Computed values

compound, space group, case, functional, remark, ω_max(Γ) [cm⁻¹], measured
Hf2RhAu3, P4mm, -, MACE-MPA-0 (machine-learned potential), without LO-TO splitting, 168, -
Ga3AlN3P, P3m1, -, MACE-MPA-0 (machine-learned potential), without LO-TO splitting, 634, -
Mg2Hg2ZnS5, "R3m, #160", in the Cd2Hg2ZnS5 lattice, GGA-PBEsol, without LO-TO splitting, 368, -
PbTe, P63/mmc, -, WC, without LO-TO splitting, 107, "PbTe (rocksalt, Fm-3m): highest zone-centre phonon 31.46 cm⁻¹ (296 K, inelastic neutron scattering)"
Ba4Zr3O10, "I4/mmm, #139", -, HSE06 hybrid DFT, without LO-TO splitting, 703, -
2H-BaNiO3, P63/mmc, +0.75% biaxial strain in the (10-10) plane, r2SCAN meta-GGA, without LO-TO splitting, 640, -
tetraphosphorus triselenide, "Pnma, #62", -, PET-OMat-S+D3(BJ) (machine-learned potential), without LO-TO splitting, 483, -
Cs2MgSiTe4, I-42m, -, GGA-PBEsol, without LO-TO splitting, 345, -
CdSnSSe, "P-6m2, #187", in the CdPbSSe lattice, HSE06 hybrid DFT, without LO-TO splitting, 224, -
Au3CuCl4, "I-42m, #121", -, GGA-PBEsol, without LO-TO splitting, 242, -
TiNiCuAl, "F-43m, #216", "biaxial ε∥ = -0.5%, (001) plane", HSE12s, without LO-TO splitting, 315, -
chalcopyrite copper gallium selenide, -, "biaxial ε∥ = +1.5%, (110) plane", GGA-PBEsol, without LO-TO splitting, 237, unstrained CuGaSe2 (I-42d): highest zone-centre phonon 257 cm⁻¹ (polarised infrared reflectivity)
MgAgCl3, "P-31m, #162", "biaxial ε∥ = +1.2%, (11-20) plane", r2SCAN meta-GGA, without LO-TO splitting, 296, -
SrMg3O4, "Cmmm, #65", -, PET-OMAD-S (machine-learned potential), without LO-TO splitting, 574, -
SnZnS2, "R3m, #160", under 1 GPa pressure, rVV10, without LO-TO splitting, 341, -
potassium hexafluoroosmate(V), "R-3m, #166", -, HSE06 hybrid DFT, without LO-TO splitting, 697, -
γ-GaSe, R3m, "+2% uniaxial strain along [1-100], other dimensions held", rVV10, without LO-TO splitting, 282, "unstrained GaSe (γ, R3m): highest zone-centre phonon 307.4 cm⁻¹ (single crystal, 298 K, A1 mode, Raman scattering)"
Cu5Al, "Cmmm, #65", -, MACE-MPA-0 (machine-learned potential), without LO-TO splitting, 276, -
Rb2Cu2HfS4, "C222, #21", -, r2SCAN meta-GGA, without LO-TO splitting, 387, -
AsS2, C2/m, on the lattice of SbS2, r2SCAN+D3(BJ), without LO-TO splitting, 486, -
GaBNAs, "P-6m2, #187", -, PET-OMAD-S+D3(BJ) (machine-learned potential), without LO-TO splitting, 917, -
In2Ga5Sb4As3, "Cm, #8", -, r2SCAN meta-GGA, without LO-TO splitting, 244, -
ordered Mg0.25Zn0.75O, "P-43m, #215", -, GAM, without LO-TO splitting, 512, -
Al5GaSn, "P4/mmm, #123", -, PET-OMAD-S (machine-learned potential), without LO-TO splitting, 262, -